DFT results

At the r2SCAN+rVV10 level, CsN3 [C2/m] shows a volume per atom of 20.0 Å³ per atom.

According to r2SCAN meta-GGA, O4SiZn2 phase II has a volume per atom of 11.3 Å³ per atom. Measurements on O4SiZn2 (R-3) find a volume of 12.42 Å³/atom (diffraction).

At the HSE06 hybrid DFT level, ilmenite-type GeO3Zn [R-3] shows a volume per atom of 9.9 Å³ per atom.

According to r2SCAN meta-GGA, F5PtRh [Imma] has a volume per atom of 15.4 Å³ per atom.

According to r2SCAN+rVV10, BaI3Na [R-3] has a volume per atom of 45.0 Å³ per atom.

At the r2SCAN meta-GGA level, AsGaPt2Zr2 [I-42d] shows a volume per atom of 19.7 Å³ per atom.

At the r2SCAN meta-GGA level, Rh3SbTe3 [Cm] shows a volume per atom of 21.8 Å³ per atom.

At the r2SCAN+rVV10 level, Te3Zr4 [C2/m] shows a volume per atom of 26.3 Å³ per atom.

At the DFT (PBE) level, CsPbPd2Sn [I4mm] shows a volume per atom of 30.9 Å³ per atom.

According to r2SCAN meta-GGA, BaCaSi [Pnma] has a volume per atom of 33.1 Å³ per atom.

At the DFT (PBEsol) level, Ga3GeNi3Rh [R3] shows a volume per atom of 12.7 Å³ per atom.

According to r2SCAN meta-GGA, C11H9O10 [P-3] has a volume per atom of 12.1 Å³ per atom.

At the r2SCAN meta-GGA level, MgGa3 [Pm-3m] shows a volume per atom of 17.8 Å³ per atom.

According to DFT (PBEsol), Ga2LaNi [Cmmm] has a volume per atom of 19.2 Å³ per atom.

According to r2SCAN meta-GGA, epsilon-Cu3Sb [Pmmn] has a volume per atom of 14.6 Å³ per atom.

At the r2SCAN meta-GGA level, B4Cr3W [Imm2] shows a volume per atom of 8.9 Å³ per atom.

According to r2SCAN+rVV10, CdO6PbTe [P-31c] has a volume per atom of 12.6 Å³ per atom.

At the BEEF-vdW level, Cu2P2TlY [P-3m1] shows a volume per atom of 20.4 Å³ per atom.

According to r2SCAN meta-GGA, Cu9K2S6 [P422] has a volume per atom of 16.9 Å³ per atom.

According to r2SCAN+rVV10, K2NiF4-type Ba2O4Ru [I4/mmm] has a volume per atom of 15.1 Å³ per atom.

According to r2SCAN meta-GGA, As4Ni4RbY [P4/nmm] has a volume per atom of 18.8 Å³ per atom.

At the r2SCAN meta-GGA level, B2O6Zn3 [Pnnm] shows a volume per atom of 9.5 Å³ per atom. When B2O6Zn3 (Cc) is measured, the volume is 11.16 Å³/atom (diffraction).

At the r2SCAN+rVV10 level, Mg3MoO6 [R3] shows a volume per atom of 10.4 Å³ per atom.

According to r2SCAN meta-GGA, L21 MgNi2Sn has a volume per atom of 14.3 Å³ per atom. When it is measured, the volume is 14.17 Å³/atom (diffraction).

At the r2SCAN+rVV10 level, ferroelectric LiTaO3 [R3c] shows a volume per atom of 10.4 Å³ per atom. In the lab, LiTaO3 (R3c) shows a volume of 10.57 Å³/atom (293 K, diffraction).

According to r2SCANh, CuGaLa3S7 [P6_3] has a volume per atom of 22.8 Å³ per atom.

According to r2SCAN+rVV10, BaO5Os [Cm] (no spin) has a volume per atom of 15.6 Å³ per atom.

According to r2SCAN+rVV10, B2Ce3N3Ru2 [I4/mmm] has a volume per atom of 13.9 Å³ per atom.

According to r2SCAN+rVV10, As2O6Pb [P-31m] has a volume per atom of 12.6 Å³ per atom.

According to r2SCAN meta-GGA, Al4NiTb [Cmcm] has a volume per atom of 17.1 Å³ per atom.

At the DFT (PBEsol) level, Ge4La3Rh4 [I4/mmm] shows a volume per atom of 19.8 Å³ per atom.

According to DFT (PBE), Al2CaSi2 [P-3m1] has a volume per atom of 21.2 Å³ per atom. Experiment gives it a volume of 21.11 Å³/atom (diffraction).